| Compound | Symmetry | Case | experiment | Method | Remark | Result |
|---|---|---|---|---|---|---|
| trigonal GaCuSSe | No. 156 | (11-20) biaxial strain, ε = -0.5% | - | PBE | - | relative change in the (11-20) interplanar spacing 0.539 % |
| CsKH6GeO6 | R3 | - | - | r2SCAN | doubtful | hole effective mass (harmonic mean over directions) 4.312 m0 |
| monoclinic InAl5AsSb5 | No. 8 | - | - | PET-OMAD-S (machine-learned potential) | - | incompressibility 51 GPa |
| tistarite (Ti2O3) | - | +1% [11-20] uniaxial strain | - | PBE | - | E_strain 0.664 meV per atom; uniaxial stress σ (positive in tension) 2.324 GPa |
| tetragonal PbSn2Ca | No. 123 | - | - | PET-OMat-S (machine-learned potential) | - | V/N 28 Å³ per atom |
| tetragonal Al2Au2Th | No. 129 | +1.5% equibiaxial strain in (110), other strain components zero | - | PBEsol | - | lowest zone-centre optic mode frequency (negative when imaginary) 49.73 1/cm |
| rhombohedral Co4FeCrGe2 | No. 166 | (0001) biaxial strain, ε = +2% | - | PET-OMat-S (machine-learned potential) | - | E_strain 10.79 meV per atom; mean biaxial stress (tension positive) 7.067 GPa |
| CsCaVF7 | Cmcm | - | - | PBE+U | - | V/N 16 Å³ per atom |
| trigonal Ge2BiGaTe5 | No. 156 | - | - | rev-vdW-DF2 | - | V/N 29 Å³ per atom |
| orthorhombic CdMgHF3 | No. 63 | (001) biaxial strain, ε = +0.5% | - | PET-OMat-S (machine-learned potential) | - | E_strain 0.204 meV per atom; mean biaxial stress (tension positive) 0.511 GPa |
| orthorhombic CuCo3 | No. 65 | - | - | EAM (force field) | - | Voigt–Reuss–Hill shear modulus 62.08 GPa; VRH Young's modulus 165.7 GPa; Poisson's ratio (Hill) 0.334; aggregate compressional wave velocity V_P 5.313 km/s; transverse elastic wave velocity in the polycrystal 2.651 km/s; elastic-constant Debye temperature T_D 394.6 K |
| CoPd3 | P-6m2 | at 2 GPa | - | LDA | - | V/N 13 Å³ per atom |
| cubic AlAgRuW | No. 216 | - | - | PBEsol | doubtful | density of electronic states g(E) within roughly 0.2 eV on either side of the Fermi level 0.347 states/eV per atom |
| hexagonal SnZnN2 | No. 187 | - | - | PBE+D3 | doubtful: it includes the strain energy of another functional's geometry | ΔE_f 0.7 eV atom⁻¹ |
| trigonal NaBSe2 | No. 156 | - | - | PET-OMAD-S (machine-learned potential) | - | ΔE_f -0.1 eV atom⁻¹ |
| hexagonal Na6CSe | No. 187 | - | - | PBEsol | - | V/N 22 Å³ per atom |
| WMoS2Se2 | P-6m2 | -4.5% biaxial strain in the (0001) plane | - | PBE+D3(BJ) | - | V/N 17 Å³ per atom |
| Y2ScGaN4 | R3m | - | - | PBEsol | - | hole effective mass (harmonic mean over directions) 0.589 m0 |
| Sc2PCl2I | - | nanosheet, ε_biax = -3% in plane | - | PBEsol | - | E_strain 12.30 meV per atom; mean in-plane 2D stress (positive = tensile) -2.763 N/m |
| Zr3SeS5 | - | nanosheet | - | PBE | - | CBM depth below vacuum 5.2 eV |
| monoclinic SnCdCu2O4 | No. 12 | (001) biaxial strain, ε = -1% | - | PBEsol | - | length of lattice vector a 11.65 Å; unit-cell edge length b 3.226 Å; c-axis length 5.956 Å; crystal density 6.350 g/cm^3; average nearest-neighbor distance 1.904 Å; shortest O–X distance (X in the first shell) 1.818 Å |
| PbSiGe2 | P3m1 | - | - | PBE | - | V/N 28 Å³ per atom |
| trigonal CaH12O6Br2 | No. 150 | +1% [0001] uniaxial strain | - | PBEsol | without LO-TO splitting | highest phonon wavenumber at q = 0 (without LO–TO splitting) 3514 1/cm |
| rhombohedral Ti2NiMgO6 | No. 146 | pressure: 5 GPa | - | vdW-DF-C09 | - | maximum site-projected spin moment 1.488 μ_B |
| rhombohedral TaTiCN | No. 160 | - | - | r2SCAN | - | length of lattice vector a 3.085 Å; c-axis length 15.20 Å; crystal density 10.13 g/cm^3; average nearest-neighbor distance 2.164 Å |
| rhombohedral Au4Fe | No. 166 | - | - | MACE-MPA-0 (machine-learned potential) | - | lowest zone-centre optic mode frequency (negative when imaginary) 28.94 1/cm |
| ZrO2 | Pca21 | -0.5% biaxial strain in the (001) plane | unstrained ZrO2 (monoclinic, P21/c): smallest direct gap 5.3 eV (electron energy loss spectroscopy) | HSE06@PBE | - | computed E_g^dir 6.046 eV |
| monoclinic Si3CGe2 | No. 8 | (010) biaxial strain, ε = -1% | - | PBEsol | - | longest center-to-vertex distance in the Ge coordination polyhedron 2.470 Å; relative change in the (010) interplanar spacing 0.864 % |
| tetragonal ordered SrHf0.5Ti0.5O3 | No. 87 | (001) biaxial strain, ε = +2.4% | - | PBEsol | - | relative change in the (001) interplanar spacing -1.324 % |
| cubic TiSc3N4 | No. 221 | - | - | r2SCAN | - | Voigt–Reuss–Hill shear modulus 184.8 GPa; VRH Young's modulus 438.0 GPa; stiffness matrix element C11 473.0 GPa; stiffness matrix element C12 111.4 GPa; stiffness matrix element C44 187.5 GPa |
| Ti2CN | R-3m | +1.6% uniaxial strain along [0001] | - | PBEsol | - | density of electronic states g(E) within roughly 0.2 eV on either side of the Fermi level 0.331 states/eV per atom; E_strain 3.361 meV per atom; uniaxial stress σ (positive in tension) 7.193 GPa |
| Ti3MoCN | Imm2 | +1.5% uniaxial strain along [010] | - | PBEsol | - | density of electronic states g(E) within roughly 0.2 eV on either side of the Fermi level 0.456 states/eV per atom; E_strain 2.731 meV per atom; uniaxial stress σ (positive in tension) 4.984 GPa |